Computed values

AlSiSe [R-3m, No. 166] / HSE / calculated band gap 1.8 eV
ZrCu5P [P4/mmm], on the lattice of ZrIr5P / HSE / calculated band gap 0.0 eV
Li2GeSSe2 [Cmc2_1, No. 36] / PBE0-1/3 (remark: without LO-TO splitting) / highest zone-center phonon frequency 371 cm-1
SbP5 [Cm, No. 8] / PET-MAD-S 1.6+D3(BJ) (machine-learned potential) / bulk modulus 28 GPa
Na2GeMoN4 [I-4, No. 82] / HSE / calculated smallest direct gap 3.078 eV
SbGa3Se4Te2 [Cm, No. 8] / r²SCAN (remark: without LO-TO splitting) / highest zone-center phonon frequency 265 cm-1
Lu [P63/mmc], +2% biaxial strain in the (11-20) plane / PET-OMat-S (machine-learned potential) (remark: without LO-TO splitting) / highest zone-center phonon frequency 106 cm-1
HgTe (mercury telluride) [P4_2/mnm, No. 136], biaxial ε_∥ = +1%, (001) plane / Stillinger-Weber (force field) / energy relative to the unstrained cell 1.075 meV/atom / mean in-plane stress, positive in tension 0.474 GPa
InZrMg2 [P4/mmm, No. 123] / GGA-PBEsol / density of states within about 0.2 eV of the Fermi level 0.498 states/eV per atom / mean Fermi velocity 4.392 10⁵ m/s / shear modulus (Hill average) 47.46 GPa / Young's modulus (Hill average) 116.5 GPa / elastic constant C11 116.2 GPa / elastic constant C12 67.62 GPa
Sr2CuO3 [Immm] / PET-OMat-S (machine-learned potential) (remark: without LO-TO splitting) / highest zone-center phonon frequency 500 cm-1
Au2RbK3P2 [Pm, No. 6] / GGA-PBEsol (remark: doubtful) / mean electronic relative permittivity 7.065 / long-wavelength refractive index (mean over directions) 2.658
Sr2BiSbO6 [R-3] / MACE-MPA-0 (machine-learned potential) / lowest optical phonon at the zone centre (negative if imaginary) 62.99 cm⁻¹
AlNbO4 (aluminum niobate) [F-43m, No. 216] / DD-PBE0 / calculated smallest direct gap 9.169 eV
Zn3Cd3SeTe5 [P3m1, No. 156] / LDA (remark: doubtful: it includes the strain energy of another functional's geometry) / formation energy -0.3 eV/atom
AlZr6Ag [P4/mmm, No. 123], cell parameters taken from MgZr6Al / GGA-PBEsol / phonon-limited resistivity at 300 K 70 μΩ cm
FePtRhGe [F-43m] / HSE (remark: doubtful: the run may have ended in a false, metastable or unconverged electronic or spin state; without LO-TO splitting) / highest zone-center phonon frequency 217 cm-1
SrRa2SeS2 [C2/c, No. 15] / GGA-PBEsol (remark: doubtful) / mean electron effective mass 0.42 m_e
Sn2ZrO6 [P-31m, No. 162] / GGA-PBEsol (remark: doubtful) / hole mass (harmonic mean over directions) 1.262 m_e
Zn4CdSe3Te2 [Imm2, No. 44] / PET-OMat-S (machine-learned potential) / formation energy -0.6 eV/atom
Li3Lu2ScS6 [P-31m] / r²SCAN / hole mass (harmonic mean over directions) 0.512 m_e
Cu2NiSn [P4/mmm] / MS-B86bl / volume 13 Å³/atom; vs expt.: Cu2NiSn (Fm-3m): volume = 13.26 Å³/atom (diffraction)
Rb4H2O2BrCl [Pm, No. 6] / GGA-PBEsol / static dielectric constant 7
AlTa5 [Cmmm, No. 65] / HSE / density of states within about 0.4 eV of the Fermi level 0.771 states/eV per atom
MgPd2Ga [P4/mmm] / r²SCAN (remark: without LO-TO splitting) / highest zone-center phonon frequency 286 cm-1
2H-tungsten diselenide [P6_3/mmc, No. 194], -3% axial strain in the [0001] direction / GFN1-xTB (tight binding) / energy relative to the unstrained cell 4.900 meV/atom / uniaxial stress, positive in tension -3.070 GPa
Na2TeBr6 [Fm-3m] / r²SCAN / mean electron effective mass 0.37 m_e
InNaSeTe [I2_12_12_1, No. 24] / GGA-PBEsol / volume 33 Å³/atom
Co4RhIr5 [Amm2, No. 38] / PET-OMat-S (machine-learned potential) / shear modulus (Hill average) 156.9 GPa / Young's modulus (Hill average) 385.2 GPa / highest zone-centre vibration of the computed cell 245.1 cm⁻¹ / energy of mixing from Rh3Co2 and Ir3Co2 in the I4/mmm structure -4.187 meV/atom / Poisson's ratio (Hill average) 0.228 / longitudinal speed of sound in a polycrystal 5.175 km/s
Mo3NbZr2 [R-3m, No. 166] / HSEsol+SOC / density of states within about 0.2 eV of the Fermi level 0.495 states/eV per atom
AlSb (aluminum antimonide) [P6_3/mmc, No. 194] / GGA-PBEsol / lowest optical phonon at the zone centre (negative if imaginary) 105.9 cm⁻¹
SnPtLa [P-6m2, No. 187], under biaxial strain of -3.6% in the (11-20) plane, other dimensions fixed / GGA-PBEsol (remark: without LO-TO splitting) / highest zone-center phonon frequency 202 cm-1
Cu2BaGeS3Se [P1, No. 1], biaxial ε_∥ = +1%, (100) plane / r²SCAN (remark: without LO-TO splitting) / highest zone-center phonon frequency 381 cm-1